compound  symmetry  system  method  remark  result  expt.
HfMoO5  Pm  at 2.5 GPa  HSE06  -  calculated band gap 2.40 eV  -
PtSSe  -  freestanding sheet, +0.8% in-plane biaxial strain  GFN1-xTB (tight binding)  without LO-TO splitting  highest zone-center phonon frequency 295 cm⁻¹  -
Pb3Se2Te  C2/m  -1% biaxial strain in the (001) plane  PET-OMat-S (machine-learned potential)  -  energy relative to the unstrained cell 1.305 meV/atom; mean in-plane stress, positive in tension -0.656 GPa  -
AlB5N3P3  Amm2  -  r2SCAN+D3(BJ)  -  density of states within about 0.4 eV of the Fermi level 0.279 states/eV per atom  -
MnCoNi2  Pmmm  +1.5% uniaxial strain along [010]  PBE  -  net magnetic moment 1.53 μB per atom  -
Bi2InSbTe6  -  sheet  HSE03  -  calculated band gap 0.66 eV  -
ErNiGa4 intermetallic  No. 63  -  PBE  -  formation energy -0.52 eV per atom  -
Cd3Zn5S8  P3m1  -  r²SCAN  -  calculated smallest direct gap 1.705 eV  -
AgBrClLi  No. 123  ε_biax = -1.2% in the (100) plane  PBE+D3  -  energy relative to the unstrained cell 1.139 meV/atom; mean in-plane stress, positive in tension -0.725 GPa  -
Ba2HfNbO6 (barium hafnium niobium oxide)  No. 123  -  PBEsol  -  elastic constant C33 340.7 GPa; elastic constant C44 82.71 GPa  -
Co2PtSi6 (cobalt platinum silicide)  No. 164  -  rSCAN  -  density of states within about 0.2 eV of the Fermi level 0.237 states/eV per atom  -
SiGe  Pmm2  +1.6% biaxial strain in the (001) plane  PBE  -  lattice constant a 4.024 Å; lattice constant b 8.054 Å; lattice constant c 5.521 Å; density 3.738 g/cm³; mean distance to the nearest neighbour 2.416 Å; shortest distance from Ge to its first shell of neighbours 2.427 Å  -
SrAlGe (strontium aluminum germanide)  No. 187  in the unit cell of BaAlGe  PBEsol  doubtful: the smearing may have much effect on the result  lowest optical phonon at the zone centre (negative if imaginary) -31.21 cm⁻¹  -
TaTi2ReS8 (tantalum titanium rhenium sulfide)  No. 10  -  r2SCAN+D3(BJ)  -  mean distance from the Ti site to its 6 nearest neighbours 2.416 Å  -
Sn2S3Se  P3m1  -  HSE06@PBE  -  calculated band gap 1.24 eV  -
D022 TaAl3  I4/mmm  -  LDA  doubtful: differences from other cells or methods may come from unequal k-meshes, smearings or other settings; without LO-TO splitting  highest zone-center phonon frequency 363 cm⁻¹  -
Bh CoPt  No. 187  -  PBEsol  -  volume 13.1 Å³ per atom  CoPt (P4/mmm): volume = 13.34 Å³/atom (diffraction)
Bi4AsO4Br  C2/m  at 2 GPa  PBEsol0  -  calculated band gap 0.98 eV  -
Co6Ge3Si3Zr  No. 187  under 1.5 GPa pressure  PBEsol  -  volume 12.2 Å³ per atom  -
Sc2InAlN4  Pmmm  at 10 GPa  PET-MAD-S 1.6 (machine-learned potential)  -  volume 10.5 Å³ per atom  -
HfPtSi2 (hafnium platinum silicide)  No. 31  -  PBE  -  longest distance from Si to its first shell of neighbours 2.901 Å  -
NaMn3Fe2O8 (sodium manganese iron oxide)  No. 160  -  PBE+U  -  formation energy -1.81 eV per atom  -
KFeF3 (potassium iron fluoride)  No. 140  -  vdW-DF-C09  -  volume 13.5 Å³ per atom  KFeF3 (Pm-3m): volume = 13.98 Å³/atom (diffraction)
CdS (cadmium sulfide)  No. 194  -  PBEsol  -  volume 20.1 Å³ per atom  CdS (F-43m): volume = 24.81 Å³/atom (diffraction)